Crystal; Symmetry; observed; Method; Remark; net magnetic moment μ [μB per atom]
thallium cadmium chloride; P4/mmm, no. 123; -; r2SCAN+rVV10; -; 0.00
AlPtU; P-62m, no. 189; net moment 0.46 μB/atom (at a low temperature, from the magnetisation, on a single crystal); r2SCAN meta-GGA; -; 0.00
CsMnN2; Fd-3m; -; r2SCAN+rVV10; -; 0.00
Re4UB4; P42/nmc, no. 137; -; r2SCAN meta-GGA; -; 0.00
PaLuRa2O6; C2/m, no. 12; -; r2SCAN meta-GGA; -; 0.00
RuCrBa2O6; Fm-3m, no. 225; -; r2SCAN+rVV10; -; 0.00
InAg4Sm; R3m, no. 160; -; r2SCAN meta-GGA; 4f moments left out; 0.00
Mn3FeSi; P213; -; r2SCAN meta-GGA; the magnetic order is undecided; 0.00